{"compound": "Fe6Al3VSi2", "space_group": "Cmmm", "system": "uniaxial [001] strain of +0.8%", "method": "DFT (r2SCAN)", "volume per atom [A^3/atom]": 11}
{"compound": "MgCdZnO3", "space_group": "P3m1", "method": "DFT (PBEsol)", "volume per atom [A^3/atom]": 13}
{"compound": "SrSnO3", "space_group": "Cmcm", "method": "SevenNet-0 (machine-learned potential)", "volume per atom [A^3/atom]": 14, "lab value": "SrSnO3 (Pnma): volume 13.13 Å³/atom (diffraction)"}
{"compound": "wurtzite ZnSe", "method": "DFT-LDA", "volume per atom [A^3/atom]": 22, "lab value": "volume 22.39 Å³/atom (diffraction)"}
{"compound": "Ba4AsSe2I", "space_group": "P2/m", "method": "hybrid DFT (HSE06)", "volume per atom [A^3/atom]": 39}
{"compound": "Sr2SeH2", "space_group": "I4/mmm", "method": "DFT (r2SCAN)", "volume per atom [A^3/atom]": 20}
{"compound": "ZrGa2Al3", "space_group": "P-4m2", "method": "DFT (PBEsol)", "volume per atom [A^3/atom]": 18}
{"compound": "L12 ZrAl3", "space_group": "Pm-3m", "method": "revTPSS", "volume per atom [A^3/atom]": 17, "lab value": "ZrAl3 (I4/mmm): volume 17.34 Å³/atom (diffraction)"}
{"compound": "Heusler ScPd2Sn", "space_group": "Fm-3m", "method": "SevenNet-l3i5 (machine-learned potential)", "volume per atom [A^3/atom]": 18, "lab value": "volume 17.19 Å³/atom (diffraction)"}
{"compound": "Ag8BC3", "space_group": "Pm-3m", "method": "DFT (PBEsol)", "volume per atom [A^3/atom]": 14}
{"compound": "Cu2InFeSe4", "space_group": "I-42m", "method": "hybrid DFT (HSE06)", "volume per atom [A^3/atom]": 23}
{"compound": "BaPt2Zn3", "space_group": "P6/mmm", "method": "hybrid DFT (HSE06)", "volume per atom [A^3/atom]": 20}
{"compound": "MgAl2HfO6", "space_group": "R3", "method": "mBEEF", "volume per atom [A^3/atom]": 10}
{"compound": "half-Heusler ZrRuTe", "system": "uniaxial [111] strain of +1.6%", "method": "PET-OMat-S (machine-learned potential)", "volume per atom [A^3/atom]": 21}
{"compound": "BaCdO2", "space_group": "R-3m", "method": "DFT (PBEsol)", "volume per atom [A^3/atom]": 16, "lab value": "BaCdO2 (Pnma): volume 16.86 Å³/atom (diffraction)"}
{"compound": "AgSn4", "space_group": "Ccce", "method": "DFT (r2SCAN)", "volume per atom [A^3/atom]": 26}
{"compound": "KGeO6I", "space_group": "P312", "system": "uniaxial [1-100] strain of +1.2%", "method": "hybrid DFT (HSE06)", "volume per atom [A^3/atom]": 15}
{"compound": "Li3SbSe4", "space_group": "I-42m", "method": "DFT-LDA", "volume per atom [A^3/atom]": 24}
{"compound": "Rb3NbSeTe3", "space_group": "R3m", "system": "+2.4% equibiaxial strain in (0001)", "method": "DFT-LDA", "volume per atom [A^3/atom]": 38}
{"compound": "famatinite-type Cu3SbSe4", "method": "HISS", "volume per atom [A^3/atom]": 23, "lab value": "volume 22.59 Å³/atom (diffraction)"}
{"compound": "Mo3WO12", "space_group": "P1", "system": "-3% biaxial strain in the (001) plane", "method": "hybrid DFT (HSE06)", "volume per atom [A^3/atom]": 13}
{"compound": "V2MoS5Te", "space_group": "P3m1", "method": "r2SCAN+D3(BJ)", "volume per atom [A^3/atom]": 19}
{"compound": "Sc4B2SbTe", "space_group": "P-6m2", "method": "DFT (r2SCAN)", "volume per atom [A^3/atom]": 20}
{"compound": "Rb2LiScCl6", "space_group": "Fm-3m", "method": "MACE-MPA-0 (machine-learned potential)", "volume per atom [A^3/atom]": 27}